Simulation summary

With r²SCAN+rVV10, we obtain for LiBa3Rh (P6_3/mmc, no. 194) a density of 4.10 g/cm3, an energy relative to competing phases of 18 meV per atom, a cohesive energy E_c of 2.95 eV per atom and a Fermi-level density of states of 0.75 per eV per atom.
Calculations on CoSb2O4 (P4_2/mbc, no. 135) with r²SCAN+U yield a maximum altermagnetic splitting ΔE_max of 0.22 eV, an average AM spin splitting of 0.033 eV and an altermagnetic (AM) stabilisation energy ΔE = min(E_non-AM) − min(E_AM) of 2.2 meV per magnetic atom.
Calculations on Li5Mn2AgP4 (I-4, no. 82) with r2SCAN yield an enthalpy of formation of -0.61 eV per atom.
With HSE06, we obtain for BaAg2O4 (Cmmm, no. 65) a theoretical min. direct gap of 2.63 eV.
With r2SCAN, we obtain for AuCu3-type LaTl3 a density of 10.88 g/cm3, an energy relative to competing phases of -61 meV per atom, a cohesive energy E_c of 2.97 eV per atom and a Fermi-level density of states of 0.57 per eV per atom.
Calculations on LiLuO2 (Fd-3m) with r2SCAN yield an average volume per atom of 11.9 Å3/atom.
With r2SCAN, we obtain for BaNiH3 (P63/mmc) a density of 5.26 g/cm3, an energy relative to competing phases of 46 meV per atom, a cohesive energy E_c of 3.16 eV per atom and a Fermi-level density of states of 0.30 per eV per atom.
With r²SCAN+rVV10, we obtain for PbO (Pmn2_1, no. 31) a magnetic moment per atom of 0.00 Bohr magnetons per atom.
Calculations on K3OF (R3c) with r2SCAN yield an average volume per atom of 22.8 Å3/atom.
With r²SCAN+U, we obtain for LiCoVO4 (Imma, no. 74) an average volume per atom of 10.1 Å3/atom.
With LDA, we obtain for B2 LaMg (Pm-3m) (compare: elements) a theoretical E_g (LDA) of 0.00 eV. Measurements on it find a band gap of 0 eV (a metal, no gap).
With r2SCAN, we obtain for Y3Mn5O12 (Pm, no. 6) a magnetic moment per atom of 0.50 Bohr magnetons per atom.
Calculations on Zr2NCl2 (P-3m1, no. 164) with PBE yield an enthalpy of formation of -1.75 eV per atom.
With r2SCAN, we obtain for TiVSi (P4/nmm) an enthalpy of formation of -0.71 eV per atom.
Calculations on Y6Ni16Si7 (Fm-3m, no. 225) with PBEsol+DMFT at 600 K with a fixed double counting, paramagnetic yield a DMFT spectral gap in the paramagnetic state of 0.0 eV, a DMFT quasiparticle mass enhancement m*/m_b of 1.3, a linear specific-heat coefficient γ (DMFT, per f.u.) of 64.7 mJ/(mol K²), a max. local √⟨m_z²⟩ (DMFT) of 1.00 μB and a largest persistent on-site moment along one axis in the paramagnetic DMFT solution of 0.1 μB.
With r²SCANh, we obtain for Be2AsN3 (Cmc2_1, no. 36) a magnetic moment per atom of 0.00 Bohr magnetons per atom.
Calculations on LiEu2Cd (I4/mmm, no. 139) with r2SCAN yield a magnetic moment per atom of 0.00 Bohr magnetons per atom.
With r²SCAN+U, we obtain for KMnF3 (I4/mcm, no. 140) a theoretical min. direct gap of 4.26 eV.
With r²SCAN+rVV10, we obtain for Hf3Zr2CoSb3 (P63/mcm) a FM stabilisation energy against the most favourable competing order of -25 meV per magnetic atom.
With PBE, we obtain for MoAl3 (C2/m) a density of 4.81 g/cm3, an energy relative to competing phases of -6 meV per atom, a cohesive energy E_c of 4.46 eV per atom and a Fermi-level density of states of 0.03 per eV per atom.
Calculations on Yb3Hf2O7 (Cmc2_1, no. 36) with HSE06 yield a theoretical E_g of 2.19 eV.
With r2SCAN, we obtain for monoclinic Dy2O3 (C2/m) an average volume per atom of 13.7 Å3/atom. In experiments on Dy2O3 (Ia-3), the volume is 15.01 Å³/atom (diffraction).
Calculations on trigonal SrGe2 with r2SCAN yield a density of 5.08 g/cm3, an energy relative to competing phases of -46 meV per atom, a cohesive energy E_c of 3.76 eV per atom and a Fermi-level density of states of 0.09 per eV per atom.
With r2SCAN, we obtain for Ir2O3 (Pbcn, no. 60) an enthalpy of formation of -0.50 eV per atom.
Calculations on Ti3NTe (Cmcm, no. 63) with r2SCAN yield an average volume per atom of 15.0 Å3/atom.
Calculations on NaMgH2 (P4/mmm, no. 123) with r2SCAN yield a maximum local magnetic moment of 0.02 μB, a magnetization of 0.07 T, a Fermi-level spin polarization magnitude of 1 % and a FM stabilisation energy against the most favourable competing order of 4 meV per magnetic atom.
With r2SCAN, we obtain for Cs2KP (P6_3/mmc, no. 194) a density of 3.33 g/cm3, an energy relative to competing phases of -10 meV per atom and a cohesive energy E_c of 1.73 eV per atom.
With r2SCAN, we obtain for RbMn3O6 (Cmcm) an enthalpy of formation of -2.08 eV per atom.
Calculations on Na2PbTiO4 (Cm, no. 8) with r2SCAN yield an enthalpy of formation of -2.26 eV per atom.
Calculations on W3Cr (Pm-3n, no. 223) with PBE yield an enthalpy of formation of 0.11 eV per atom.
Calculations on BaLa2FeS5 (I4/mcm) with r2SCAN yield a maximum local magnetic moment of 3.24 μB, a magnetization of 0.00 T and a FM stabilisation energy against the most favourable competing order of -1 meV per magnetic atom.
Calculations on K2Cu2NiO4 (C2/m, no. 12) with r2SCAN yield a density of 3.90 g/cm3, an energy relative to competing phases of 23 meV per atom and a cohesive energy E_c of 3.95 eV per atom.